{"formula": "Ba4IrO6", "sg": "R-3c", "case": "Sb_Ir defect, 1 out of 4", "xc": "SOGGA11", "remark": "doubtful: it includes the strain energy of another functional's geometry", "substitution energy E_sub [eV]": -3.29}
{"formula": "Cs2AuH5", "sg": "I4mm", "xc": "DFT (PBEsol)", "remark": "without LO-TO splitting", "ω_max(Γ) [1/cm]": 2040}
{"formula": "SrSn2Se3", "sg": "Pmc21", "xc": "PET-OMAD-S (machine-learned potential)", "atomic volume [Å3/atom]": 27.2}
{"formula": "Ti5Te4", "sg": "I4/m", "case": "(101) facet, 6.9 Å thick film", "xc": "PET-OMat-S (machine-learned potential)", "surface energy σ [J/m²]": 0.99}
{"formula": "ideal β-cristobalite SiO2", "xc": "DFT (PBEsol)", "atomic volume [Å3/atom]": 17.1, "experimental value": "volume = 15.04 Å³/atom (diffraction)"}
{"formula": "Nb2VMo", "sg": "F-43m", "xc": "r2SCAN meta-GGA", "electronic density of states near the Fermi level (within about 0.4 eV) [states/eV per atom]": 1.171}
{"formula": "ordered Sr0.25Ca0.75Mg", "sg": "P4/mmm", "case": "Zr_Ca defect (site 1 of 3), dopant: Zr, 8.33%", "xc": "optB88-vdW", "electronic density of states near the Fermi level (within about 0.4 eV) [states/eV per atom]": 0.852}
{"formula": "B2 NiMn", "sg": "Pm-3m", "case": "Li_Mn defect, 1 out of 16", "xc": "r2SCAN meta-GGA", "electronic density of states near the Fermi level (within about 0.4 eV) [states/eV per atom]": 0.427, "spin polarization near EF [%]": -27.39, "total spin moment ms of the cell [μ_B]": 71.87, "highest spin magnetic moment among all atomic sites [μ_B]": 3.834}
{"formula": "Mn3Ru3ZnP4", "sg": "P-6m2", "case": "B substituting for P (9-fold site), 1 in 12", "xc": "r²SCAN+rVV10", "substitution energy E_sub [eV]": 0.71}
{"formula": "chalcopyrite ZnSiAs2", "sg": "I-42d", "case": "Co_Si defect, 1 out of 10", "xc": "HSE06 hybrid DFT", "remark": "doubtful", "calculated widest band gap in the vicinity of the Fermi level [eV]": 1.108, "experimental value": "undoped ZnSiAs2 (chalcopyrite, I-42d): band gap = 1.7 eV (298 K)"}
{"formula": "RhCo3Pt", "case": "film, in (11-20) orientation,, around 8 angstroms thick, outermost rhodium swapped out for nickel", "xc": "r2SCAN meta-GGA", "electronic density of states near the Fermi level (within about 0.2 eV) [states/eV per atom]": 0.855, "spin polarization near EF [%]": -63.52, "highest spin magnetic moment among all atomic sites [μ_B]": 2.140}
{"formula": "Ti4SiBi2", "sg": "I4/mcm", "case": "(101) facet, 4.4 Å thick film", "xc": "HSE06 hybrid DFT", "remark": "doubtful: it includes the strain energy of another functional's geometry", "surface energy σ [J/m²]": 1.33}